Simulation summary

[DFT-r2SCAN] MnAu (space group P4/mmm), (110) surface: specific surface energy = 1.17 J/m²
[DFT-r2SCAN] TlPaO₃ (space group Pm3̄m): ρ = 9.57 g/cc, formation energy ΔE_cp relative to the most competing phases = -44 meV/atom, cohesive energy E_c = 6.34 eV/atom
[DFT-r2SCAN] NbZn₂Al (space group P4/mmm): mean atomic volume = 15.0 Å3/atom
[r²SCAN+rVV10] Cs2Th2Se5 (space group Cmce): computed band gap E_g = 1.14 eV
[DFT-r2SCAN] V4GaC3 (space group P63/mmc): K_0 = 237 GPa
[AFQMC on cohesion (against r²SCAN)] BaSrSiO₄ (space group P2₁/m): AFQMC correction to the cohesive energy = -0.05 eV/atom
[r²SCAN+D4] trichlorotriazine (space group C2/c): magnetization M = 0.00 μ_B/atom
[DFT-r2SCAN] NiAs-type nickel monotelluride: mean atomic volume = 18.5 Å3/atom [observed: volume = 18.45 Å³/atom (diffraction)]
[DFT-r2SCAN] KPtBi₂ (space group R3m): K_0 = 33 GPa
[DFT-r2SCAN] FeCo₅Ga₂ (space group I4/mmm): mean atomic volume = 11.6 Å3/atom
[r²SCAN+rVV10] CuBeGaSe₃ (space group Cm), (010) slab: VBM depth below vacuum = 5.38 eV
[DFT-r2SCAN] ZrTa₂B₆ (space group P6/mmm), (101̄2) slab: work function Φ = 4.12 eV